Simulation summary

TaVO5 in P21/m, -1% (100) biaxial strain by PBE -> longest center-to-vertex distance in the V coordination polyhedron 2.003 Å, out-of-plane strain ε⊥ for the (100) orientation 0.964 %
SnSi2Ge3 in Imm2, -3% uniaxial deformation along [010] by PBEsol -> strain energy 8.502 meV/atom, uniaxial stress (+ tensile, − compressive) -3.942 GPa
MgAl2HfO6 in P4/mmm by MACE-MPA-0 (machine-learned potential) -> Voigt–Reuss–Hill shear modulus 118.6 GPa, polycrystalline Young's modulus (Hill) 296.8 GPa, elastic modulus C11 348.1 GPa, elastic modulus C12 118.8 GPa, elastic modulus C13 120.2 GPa, elastic modulus C33 376.9 GPa
AgCuCl2 in P3m1, +2.4% biaxial strain in the (0001) plane, other dimensions held by PBE -> calculated Eg^dir 0.305 eV
CoPt2RuSi4 in Pm, at p = 4.5 GPa by r2SCAN -> DOS within ~0.2 eV of EF 0.181 states/eV per atom, spin polarization near EF 22.98 %, largest local magnetic moment (spin contribution) 0.245 Bohr magnetons
delafossite PtCoO2, +2% uniaxial deformation along [0001] by PET-OMat-S (machine-learned potential) -> cell volume per atom 10.6 Å^3/atom
KInS2 in R-3m, (0001) plane strained biaxially by +1.5%, remaining dimensions unchanged by PBEsol (remark: without LO-TO splitting) -> top zone-centre optical mode 270 1/cm
NaLiMg2F6 in Amm2, at p = 10 GPa by PBEsol -> calculated Eg^dir 7.634 eV
AgYSTe in R3m by SevenNet-l3i5 (machine-learned potential) -> cell volume per atom 25.0 Å^3/atom
LaSe in Fm-3m, lattice parameters set to LaTe values by PBEsol -> DOS within ~0.2 eV of EF 0.767 states/eV per atom, mean Fermi velocity ⟨vF⟩ 5.564 10⁵ m/s, Voigt–Reuss–Hill shear modulus 22.58 GPa, polycrystalline Young's modulus (Hill) 54.27 GPa, elastic modulus C11 74.98 GPa, elastic modulus C12 7.98 GPa
CuGaSe2 in P63/mmc, -3% biaxial strain in the (0001) plane by PBEsol (remark: doubtful) -> DOS within ~0.2 eV of EF 0.083 states/eV per atom
trigonal Se in P3221, +3.6% (11-20) biaxial strain by PBE+D3(BJ) -> calculated Eg^dir 0.220 eV [lab value: unstrained Se (P3221): smallest direct gap = 1.95 eV (at an unstated temperature)]